Calculated properties

r2SCAN+rVV10 gives Mg5SiSb2 (R-3m) a formation energy from the elements of -0.38 eV/atom. r²SCAN predicts that LiSr4CeCd4As7 (R3m) (no spin) has a density ρ of 5.49 g/cm³ and a cohesive energy per atom of 3.21 eV/atom. r2SCAN+rVV10, at 300 K with vibrations gives wurtzite AlSb (P63mc) a vibrationally corrected r²SCAN volume at 300 K of 29.34 A^3/atom. When AlSb (F-43m) is measured, the volume is 28.86 Å³/atom (diffraction). r²SCAN gives wurtzite GaN (temperature: 300) a lattice thermal conductivity κL in the c direction at 300 K from the phonon BTE with the r2SCAN functional of 231.65 W m-1 K-1. When it is measured, the thermal conductivity is 200 W/(m K) (along c). r²SCAN gives the (110) surface of MgHfTeO6 (P42nm) an ionization potential (IP) of 7.66 eV. r²SCAN gives rock-salt GeAs a net transport spin polarization along the majority-spin direction of 0.00 %, a smallest principal plasma frequency of 10.26 eV, a largest principal value of the plasma frequency tensor of 10.26 eV, a ρ × λ of 7.9 10⁻¹⁶ Ω m², a resistivity times electron mean free path along the axis where the product is smallest of 7.9 10⁻¹⁶ Ω m² and a resistivity × electron MFP, worst axis of 7.9 10⁻¹⁶ Ω m². hybrid HSE06, quasi-harmonic to first order predicts that ZrV(BO3)2 (R-3) has an orientationally averaged CLTE at T = 300 K calculated with HSE06 of 5.0 10⁻⁶/K, an average linear CTE (300–1000 K, HSE06) of 6.3 10⁻⁶/K, a HSE06-calculated mean Grüneisen constant at 300 K of 0.85 and a HSE06 thermal pressure coefficient at 300 K of 2.17 MPa/K. r²SCAN gives K5O (Cmcm) a density ρ of 1.14 g/cm³, a cohesive energy per atom of 1.76 eV/atom and a total density of states (TDOS) at EF of 0.442 per eV per atom. HSE predicts that TiNb3O6 (R-3) has an ε(0) of 19.0. r²SCAN gives the (100) surface of MgB2C2 (Pbcn) a work function of 2.66 eV. DD-RSH-CAM with spin-orbit coupling gives NbON (Pca2_1) a calculated band gap of 2.37 eV. In experiments on NbON (P21/c), the optical gap is 2.1 eV (at an unstated temperature, on a film). r2SCANh gives ilmenite-type NaNbO3 a V/N of 12.7 A^3/atom. In the lab, it shows a volume of 12.83 Å³/atom (diffraction). r2SCAN+rVV10 gives YTe2S (Cmcm) a difference between the maximum and minimum plasma frequencies of 8.14 eV. r2SCAN+rVV10 predicts that the (110) surface of Cs2ZnSnTe4 (C2/c) has a surface energy of 0.29 J m⁻². r²SCAN predicts that NiSi3P4 (Pmc2_1) has a density ρ of 3.20 g/cm³, an energy relative to the most stable decomposition products of 5 meV per atom and a cohesive energy per atom of 4.32 eV/atom. r²SCAN gives TaNbB4(11-24) (P6/mmm) a surface energy of 1.95 J m⁻².